DFT results

FeBiSbTe4, sheet / MS2 / magnetic moment per atom: 0.52 μ_B/atom
Sb2Ga2PAs3 (Pm) / PBEsol / volume per atom: 25.6 Å³/atom
hexagonal ScGaO3 (P63/mmc), uniaxial strain ε = -2% along [0001] / PBEsol / a: 3.311 angstrom / length of lattice vector c: 11.50 angstrom / ρ: 4.949 g/cm^3 / mean nearest-neighbor separation: 1.961 angstrom / minimum first-shell distance around Sc: 2.135 angstrom / maximum distance from Sc to its first-shell neighbors: 2.135 angstrom
tetragonal Sr2HfMnO6 (I4/m) / r²SCAN / calculated electronic band gap: 2.29 eV
wurtzite SiGe / PBEsol / relative energy E_rel (reference: Pm structure): 12.99 meV/atom
orthorhombic Pb2AsVO6 (Amm2) / HSEsol / calculated E_g (direct): 2.332 eV
β′-AuZn / rSCAN / incompressibility: 135 GPa [measured: bulk modulus 131.5 GPa (single crystal, from measured elastic constants)]
Fe3Sn (Fm-3m) / PBEsol / ρ: 9.191 g/cm^3 / mean nearest-neighbor separation: 2.561 angstrom / a: 5.914 angstrom / ⟨d_NN⟩ (Sn site, 8-fold coordination): 2.561 angstrom
MgCdZn2O4 (P3m1), +2% biaxial strain in the (11-20) plane, other dimensions held / PBEsol / electron effective mass: 0.15 mₑ
SrCaTiSnO6 (I-4), -0.5% biaxial strain in the (100) plane / rigid-ion Morse (force field) / elastic strain energy: 0.633 meV/atom / mean biaxial stress (tension positive): -1.662 GPa
trigonal In3GaTe2Se2 (P3m1), under biaxial strain of +2.4% in the (0001) plane / LDA / calculated E_g (direct): 0.332 eV
trigonal Zr4S3Se5 (P3m1) / HSE03 / calculated electronic band gap: 0.70 eV
cubic Sr2LuIn (Fm-3m) / WC / average DOS within approximately ±0.2 eV of the Fermi level: 0.558 states/eV per atom / mean carrier speed at the Fermi energy: 3.673 10⁵ m/s
Na2CoGaO4 (C2/m), +2.4% uniaxial strain along [010] / PBEsol / a: 10.54 angstrom / lattice parameter b: 3.010 angstrom / length of lattice vector c: 5.052 angstrom / ρ: 5.000 g/cm^3 / mean nearest-neighbor separation: 2.046 angstrom / minimum first-shell distance around Ga: 1.989 angstrom
tetragonal VTiTaC3 (I4mm), under biaxial strain of -1.6% in the (001) plane / PBEsol / average DOS within approximately ±0.2 eV of the Fermi level: 0.424 states/eV per atom / elastic strain energy: 12.86 meV/atom / mean biaxial stress (tension positive): -13.30 GPa
cubic praseodymium nitride (Fm-3m), under biaxial strain of +0.5% in the (001) plane / r²SCAN / average DOS within approximately ±0.2 eV of the Fermi level: 3.314 states/eV per atom / mean carrier speed at the Fermi energy: 0.485 10⁵ m/s / spin polarisation near the Fermi level: 96.88 % / maximum local spin moment: 1.776 μ_B / elastic strain energy: 4.802 meV/atom / mean biaxial stress (tension positive): 3.504 GPa